{"formula": "wurtzite BP", "xc": "WC", "theoretical smallest valence-to-conduction band gap at the same k-point [eV]": 2.720, "observed": "BP (F-43m): smallest direct gap = 4.25 eV (film, photo- and electroreflectance)"}
{"formula": "AgCuRu", "sg": "P3m1", "xc": "DFT (LDA)", "mean atomic volume [A^3/atom]": 13.5}
{"formula": "C3NbTa2", "sg": "I4/mmm", "xc": "DFT (PBEsol)", "ab-plane ρ × λ [10⁻¹⁶ Ω m²]": 6.853, "ρλ along the c-axis [10⁻¹⁶ Ω m²]": 20.88, "νH": 0.214, "vL (polycrystal) [km/s]": 7.263, "transverse wave speed cT in a polycrystalline solid [km/s]": 4.382, "ΘD (elastic) [K]": 649.2}
{"formula": "ordered Ta0.5Nb0.5Ru", "sg": "P4/mmm", "xc": "DFT (PBEsol)", "softest optical mode frequency at q = 0 (negative if unstable) [cm⁻¹]": 107.4}